| formula | symmetry | system | method | remark | ω<sub>max</sub>(Γ) [cm-1] | expt. |
|---|---|---|---|---|---|---|
| In<sub>4</sub>AlP<sub>2</sub>Sb<sub>3</sub> | C2 | - | PET-OMat-S (machine-learned potential) | without LO-TO splitting | 254 | - |
| Mo<sub>2</sub>Co<sub>3</sub>Ag<sub>2</sub> | R3m | - | MACE-MPA-0 (machine-learned potential) | without LO-TO splitting | 196 | - |
| Y2NiZn | P4/mmm | - | DFT-HSE06 | without LO-TO splitting | 173 | - |
| TaNb2VN4 | Pmm2 | - | PET-OMAD-S+D3(BJ) (machine-learned potential) | without LO-TO splitting | 663 | - |
| Sr<sub>3</sub>Hg<sub>2</sub>P<sub>4</sub> | C2/m | - | DFT-r2SCAN | without LO-TO splitting | 415 | - |
| ScSeCl | Pmmn | - | rev-vdW-DF2 | without LO-TO splitting | 315 | - |
| Mg<sub>3</sub>SeTe<sub>2</sub> | P-3m1 | - | DFT-r2SCAN | without LO-TO splitting | 293 | - |
| YTi2Co3 | P4/mmm | - | MACE-MPA-0 (machine-learned potential) | without LO-TO splitting | 273 | - |
| Pt<sub>2</sub>CuZn | I4/mmm | - | DFT-PBEsol | without LO-TO splitting | 225 | - |
| Sc<sub>3</sub>Ag<sub>2</sub>Hg | P4/mmm | - | PET-OMat-S (machine-learned potential) | without LO-TO splitting | 193 | - |
| Ru<sub>2</sub>NiAl<sub>2</sub> | I4mm | - | PET-OMat-S (machine-learned potential) | without LO-TO splitting | 322 | - |
| LaNiO<sub>6</sub>I | P312 | - | DFT-PBEsol | without LO-TO splitting | 674 | - |
| InAlNAs | Pmm2 | - | DFT-PBEsol | without LO-TO splitting | 610 | - |
| La<sub>2</sub>AgAuSn<sub>4</sub> | Amm2 | - | PET-OMat-S (machine-learned potential) | without LO-TO splitting | 140 | - |
| SbGaO<sub>2</sub>Se | P4mm | - | DFT-PBEsol | without LO-TO splitting | 500 | - |
| Cd7MgS6Se2 | P3m1 | - | SevenNet-0 (machine-learned potential) | without LO-TO splitting | 327 | - |
| LiTiCoSn | F-43m | - | DFT-r2SCAN | without LO-TO splitting | 464 | - |
| RaIrPdSe<sub>6</sub> | P-6m2 | - | PET-MAD-S 1.6 (machine-learned potential) | doubtful: it relaxed to a cell whose proportions differ from the given one's by over 8%; without LO-TO splitting | 232 | - |
| Mg4PbP2As2 | P4/mmm | - | PET-OMat-S (machine-learned potential) | without LO-TO splitting | 375 | - |
| Co3Ga2Zn2 | R-3m | - | PET-OMat-S (machine-learned potential) | without LO-TO splitting | 254 | - |
| MgS | P6<sub>3</sub>mc | initially P63mc | DFT-r2SCAN | doubtful: two programs disagree under PBEsol; without LO-TO splitting | 402 | MgS (Fm-3m): highest zone-centre phonon 240 cm⁻¹ (infrared spectroscopy) |
| Y3C2 | R-3m | - | DFT-HSE06 | without LO-TO splitting | 555 | - |
| NbPt<sub>7</sub> | Fm-3m | - | MACE-MPA-0 (machine-learned potential) | without LO-TO splitting | 180 | - |
| Ti<sub>2</sub>V<sub>4</sub>MoWGe<sub>4</sub> | Cm | - | MACE-MPA-0 (machine-learned potential) | without LO-TO splitting | 225 | - |
| Cd<sub>3</sub>PrBi<sub>2</sub> | P-3m1 | - | MACE-MPA-0 (machine-learned potential) | without LO-TO splitting | 103 | - |
| Cs<sub>3</sub>ClBr<sub>2</sub> | P-3m1 | - | DFT (LDA) | without LO-TO splitting | 138 | - |
| Pd<sub>5</sub>Si | Cmmm | - | PET-MAD-S 1.6 (machine-learned potential) | without LO-TO splitting | 355 | - |
| BaNi<sub>2</sub>Si | P6<sub>3</sub>/mmc | - | MACE-MPA-0 (machine-learned potential) | without LO-TO splitting | 323 | - |
| MgPb<sub>4</sub>S<sub>3</sub>Se<sub>2</sub> | I4/mmm | - | PET-OMAD-S (machine-learned potential) | without LO-TO splitting | 314 | - |
| KU<sub>2</sub>S<sub>6</sub> | Immm | - | MACE-MPA-0 (machine-learned potential) | without LO-TO splitting | 286 | - |
| AlBi2Se4 | R-3m, rhombohedral | - | rVV10 | without LO-TO splitting | 288 | - |
| Ca<sub>2</sub>NbO<sub>4</sub> | I4/mmm | - | DFT-PBEsol | without LO-TO splitting | 687 | - |